Benchmark for half-Heusler ScPdBi

Lattice constant a. Experiment gives 6.427 Å (powder X-ray diffraction). Calculations give 6.469 Å with r2SCAN.